DFT results

According to DFT-PBEsol, CoNi$_{4}$ [I4/m] has a compression modulus of 233 GPa.
At the DFT-HSE06 level, SrCuSeF [P4/nmm] shows a calculated VBM–CBM gap of 2.4 eV. Experiment gives SrCuSeF (P4/nmm) an optical gap of 2.8 eV (at an unstated temperature, by optical transmission, on a film).
According to DFT-HSE06, H$_{8}$Zn$_{3}$P$_{2}$O$_{12}$ [P2$_{1}$/c] has an average volume per atom of 9 Å³/atom. Experiment gives H8Zn3P2O12 (Pnma) a volume of 9.72 Å³/atom (diffraction).
At the r2SCAN+rVV10 level, alpha-PbO (+1% uniaxial strain along [100]) shows a strain energy of 0.009 meV per atom and a stress along the uniaxial loading direction (positive for tension) of 0.014 GPa.
At the DFT-PBEsol level, Tl2Pd3Se4 [Fmmm] (remark: doubtful) shows a lattice parameter c of 11.97 Å.
At the r2SCAN+rVV10 level, ordered MoSe$_{0.25}$Te$_{1.75}$ [P3m1] (-3.6% biaxial strain in the (0001) plane) (remark: doubtful: two programs disagree under rev-vdW-DF2) shows a directionally averaged hole effective mass (harmonic mean) of 0.969 m_0.
At the DFT-PBEsol level, Co$_{2}$NiAl$_{3}$ [P4/mmm] shows an average volume per atom of 11 Å³/atom.
According to DFT-PBEsol, Os$_{2}$B$_{3}$ [P6$_{3}$/mmc] (remark: doubtful) has an elastic stiffness coefficient c$_{13}$ of 213.5 GPa.
At the DFT-HSE06 level, ZrGaNi6 [P4/mmm] shows an elastic stiffness coefficient c$_{33}$ of 266.7 GPa, an elastic stiffness coefficient c$_{44}$ of 112.4 GPa, a polycrystalline Poisson's ratio ν (Hill average) of 0.317, a polycrystalline P-wave velocity of 5.725 km/s, a polycrystalline shear wave velocity of 2.964 km/s and a Debye temperature derived from elastic moduli of 432.4 K.
At the DFT-PBEsol level, AgNi$_{4}$Sn [F$\bar{4}$3m] shows a N(E) within ~0.2 eV of E$_{F}$ of 1.080 states/eV per atom, a G$_{Hill}$ of 44.12 GPa, a Hill-averaged Young's modulus of 121.7 GPa, an elastic stiffness coefficient c$_{11}$ of 216.2 GPa, an elastic stiffness coefficient c$_{12}$ of 143.1 GPa and an elastic stiffness coefficient c$_{44}$ of 50.03 GPa.
According to DFT-PBEsol, YZn$_{2}$SbO$_{6}$ [R3] has a CBM effective mass of 0.30 m_0.
According to DFT-PBEsol, Hf$_{3}$ZrC$_{2}$Te$_{2}$ [P3m1] has an average volume per atom of 17 Å³/atom.